Computed values

formula & symmetry & case & lab value & theory & remark & result \\
\hline
scandium selenite (Sc$_2$(SeO$_3$)$_3$) & P6$_3$/m, no. 176 & - & Sc2(SeO3)3 (amorphous): formation enthalpy -660.91 kcal/mol (298 K, solution calorimetry) & r2SCAN+rVV10 & - & energy of formation -2.0 eV per atom \\
Ga$_2$YLaO$_6$ & I-4, no. 82 & - & - & r2SCAN & - & density 5.91 g/cm³; energy above competing phases 14 meV/atom; cohesive energy 6.07 eV/atom \\
InBH$_4$ & Cmcm, no. 63 & - & - & r2SCAN & - & volume 12 Å³ per atom \\
V$_3$NaO$_6$ & P6$_3$/m, no. 176 & - & - & r2SCAN & - & energy of formation -2.6 eV per atom \\
BiSbSe$_4$ & P-1, no. 2 & - & - & r2SCAN+rVV10 & - & volume 28 Å³ per atom \\
RuInSr$_3$O$_6$ & R-3c, no. 167 & - & - & r2SCAN & the magnetic order is undecided & net moment 0.1 μB per atom \\
MoInFeO$_6$ & P2$_1$, no. 4 & - & - & HSE06 & - & net moment 0.0 μB per atom \\
YMg$_2$O$_6$P & P-1, no. 2 & - & - & r2SCAN+rVV10 & - & energy of formation -3.1 eV per atom \\
CoSrO$_2$ & Pmn2$_1$, no. 31 & - & - & r2SCAN & - & energy of formation -2.0 eV per atom \\
Cs$_4$ON$_{10}$ (001) & C2, no. 5 & - & - & r2SCAN+rVV10 & perhaps lowered by a distortion & surface energy 0.3 J/m² \\
CoMnO$_5$B & P2$_1$/c, no. 14 & - & - & r2SCAN+U & - & volume 9 Å³ per atom \\
Nb$_2$SrO$_5$ & P2/m, no. 10 & - & - & r2SCAN+rVV10 & - & net moment 0.0 μB per atom \\
Si3B4 & P2/m & - & - & r2SCAN & - & density 2.32 g/cm³; energy above competing phases 95 meV/atom; cohesive energy 5.48 eV/atom \\
Ge$_3$Se$_4$ & P-1, no. 2 & - & - & r2SCAN+rVV10 & - & volume 28 Å³ per atom \\
Ba$_3$SiB$_4$F$_{22}$ & P1, no. 1 & - & - & G0W0 from r2SCAN, before the exciton & - & calculated band gap by G0W0, before the exciton 13.02 eV \\
W$_2$Cr$_2$InO$_3$F$_9$ & R32, no. 155 & - & - & r2SCANh & - & net moment 0.0 μB per atom \\
TiScMnO$_5$ & P2$_1$2$_1$2$_1$, no. 19 & - & - & r2SCAN+U & - & energy of formation -3.1 eV per atom \\
MnCo2B2 & Cmmm & - & - & r2SCAN & - & energy of formation -0.2 eV per atom \\
boron oxide (B$_2$O$_3$) & I2$_1$3, no. 199 & - & B2O3 (P3121): volume 9.05 Å³/atom (diffraction) & r2SCAN+rVV10 & - & volume 42 Å³ per atom \\
Al$_4$RhCoFe$_2$ & R-3m, no. 166 & double counting: fixed, bands: pbesol, kelvin: 600 & - & PBEsol+DMFT at 600 K with a fixed double counting, paramagnetic & - & paramagnet's gap by DMFT 0.0 eV; mass enhancement by DMFT 1.45; electronic heat capacity coefficient γ by DMFT, per formula unit 15.2 mJ/(mol K²); paramagnet's largest lasting local moment along one axis by DMFT 0.37 μB; largest instantaneous local moment along one axis by DMFT 1.65 μB \\
Sc$_2$CaSi$_2$ & P4/mbm, no. 127 & - & - & r2SCAN & - & density 2.86 g/cm³; energy above competing phases 98 meV/atom; cohesive energy 4.54 eV/atom; states at Fermi level 0.35 per eV per atom \\
ScAlNb2Te6 & Cm & - & - & r2SCAN+rVV10 & - & volume 29 Å³ per atom \\
Cs3AgO & Pm-3m & (100) surface & - & r2SCAN & - & ionization potential 1.4 eV \\
Ga7Al4As11 & R3m & - & - & HSE06 & - & calculated band gap 1.6 eV \\
Pd$_3$Bi$_4$S$_{10}$ & P2/m, no. 10 & - & - & the learned potential PET-MAD, at its own relaxed structure and not DFT's & - & volume in a learned potential, at its own relaxed structure 23.95 Å³ per atom; formation energy in a learned potential, at its own relaxed structures -0.338 eV per atom; energy above rivals in a learned potential, at its own relaxed structures 87 meV per atom \\
B$_2$CO & P-4m2, no. 115 & - & - & r2SCAN & - & shear modulus 174 GPa; Young's modulus 437 GPa \\
Li$_2$GeIrO$_6$ & R3, no. 146 & - & - & r2SCAN & the magnetic order is undecided & largest atomic moment 1.06 μB; magnetisation 0.00 T \\
In$_2$MgSrO$_5$ & Pbam, no. 55 & - & - & r2SCAN & - & density 6.11 g/cm³; energy above competing phases 76 meV/atom; cohesive energy 4.83 eV/atom \\
Al$_2$OsFe$_5$ & Immm, no. 71 & - & - & r2SCAN & - & bulk modulus 182 GPa \\
Cs4(OCN)Cl3 & I4mm & - & - & r2SCAN & - & density 3.67 g/cm³; energy above competing phases 40 meV/atom; cohesive energy 3.94 eV/atom \\
ZrMnB4 & P6/mmm & - & - & r2SCAN & - & density 5.80 g/cm³; cohesive energy 6.28 eV/atom; states at Fermi level 0.109 per eV per atom \\
Mn$_4$TiHf & Cmc2$_1$, no. 36 & double counting: fixed, bands: pbesol, kelvin: 600 & - & PBEsol+DMFT at 600 K with a fixed double counting, paramagnetic & - & paramagnet's gap by DMFT 0.0 eV; mass enhancement by DMFT 2.43; electronic heat capacity coefficient γ by DMFT, per formula unit 63.9 mJ/(mol K²); paramagnet's largest lasting local moment along one axis by DMFT 1.40 μB; largest instantaneous local moment along one axis by DMFT 2.50 μB \\